compound & symmetry & case & method & remark & computed bandgap energy [eV] & expt. \\
\hline
CaCu2Zn2 & I4/mmm & (100) surface, 4.1 Å film & HSEsol & - & 0.00 & - \\
pyrite PdN2 & Pa-3 & (110) surface, 3.4 Å film & LDA & - & 0.00 & - \\
CsCuSe & Cmcm & - & HISS+SOC & - & 3.04 & - \\
Si$_7$C & I-42m & (100)-oriented surface, 12.9 Å slab & HSE06 & - & 0.41 & - \\
Rh$_2$Ge & Pnma & - & HSE06 & - & 0.00 & - \\
PdAuSb2 & P-3m1 & (10-10) surface, 7.4 Å film & HSE06 & - & 0.00 & - \\
Mg$_2$AgGaS$_4$ & I-42m & (100)-oriented surface, 14.2 Å slab & PBEsol & - & 1.47 & - \\
MgGa$_{12}$ & Im-3 & (001)-oriented surface, 11.6 Å slab & HSE06 & - & 0.00 & - \\
Ti$_2$MoGa$_2$ & P4/mbm & - & vdW-DF-cx & - & 0.00 & - \\
MoTe2 & P21/m & - & rev-vdW-DF2 & - & 0.00 & MoTe2 (P21/m): band gap 0.01 eV (film, 1 layer, Arrhenius fit of resistance near charge neutrality) \\
AgCu2PSe4 & I-42m & - & PBEsol & doubtful: the gap is so narrow that the bands may be crossed or inverted & 0.09 & - \\
anticotunnite Mg$_2$Si & - & (010)-oriented surface, 4.2 Å slab & HSE06 & - & 0.45 & bulk Mg2Si (Fm-3m): band gap 0.77 eV (extrapolated to 0 K) \\
IrRhGe$_4$ & I4$_1$/amd & (110)-oriented surface, 4.2 Å slab & HSE06 & - & 0.00 & - \\
Tl$_2$HfBr$_2$I$_4$ & C2/m & - & N12-SX & - & 3.12 & - \\
VNi$_3$ & Pmmn & (100)-oriented surface, 6.1 Å slab & HSE12s & - & 0.00 & - \\
Y$_6$NiSi$_2$ & P-62m & - & HSE06 & - & 0.00 & - \\
Li$_2$MgIn & Fm-3m & (110)-oriented surface, 14.1 Å slab & PBEsol & - & 0.00 & - \\
V$_5$Al$_4$ & I4/mmm & (110)-oriented surface, 18.4 Å slab & PBEsol & - & 0.00 & - \\
Ba$_2$PtPdGa$_6$ & R-3m & (11-20)-oriented surface, 13.1 Å slab & HSE06 & - & 0.00 & - \\
Ir$_3$Rh & - & film, in (111) orientation,, t ≈ 9 Å, outermost Rh atoms replaced with Co & HSE06 & - & 0.00 & - \\
Tl$_2$HgBr$_4$ & C2/m & (001)-oriented surface, 14.8 Å slab & HSE06 & - & 3.18 & - \\
Au3Cu & - & (0001) film, about 12 Å thick ({0001} on the underlying hexagonal axes) & HSE06 & - & 0.00 & - \\
Ba$_4$Hg$_2$AsP$_3$ & P1 & - & N12 & - & 0.39 & - \\
ZrGe & Pnma & (001)-oriented surface, 8.1 Å slab & HSE06 & - & 0.00 & bulk ZrGe (Pnma): band gap 0 eV (metallic, no gap) \\
Y4InSe3 & I4/mmm & (100) surface, 8.7 Å film & HSE06 & - & 0.00 & - \\
Rb2NaRuF6 & Fm-3m & (110) surface, 6.0 Å film & HSE06 & - & 2.82 & - \\
LiRhS$_2$ & P-3m1 & (10-10)-oriented surface, 12.4 Å slab & r²SCAN & - & 0.52 & - \\
Sr$_2$Pd & - & film, in (001) orientation,, roughly 10 angstroms thick & HSE06 & - & 0.00 & - \\
Cs$_4$Se$_2$Te$_3$S & P1 & - & HSE06 & - & 1.42 & - \\
WIr$_3$ & Pm-3m & (111)-oriented surface, 4.5 Å slab & PBEsol & - & 0.00 & - \\
Ta$_2$Al & I4/mcm & - & HSE06 & - & 0.00 & Ta2Al (P42/mnm): band gap 0 eV (metallic, no gap) \\
Ta$_2$RuAl$_3$ & P6$_3$/mmc & (10-10)-oriented surface, 8.8 Å slab & HSE06 & - & 0.00 & - \\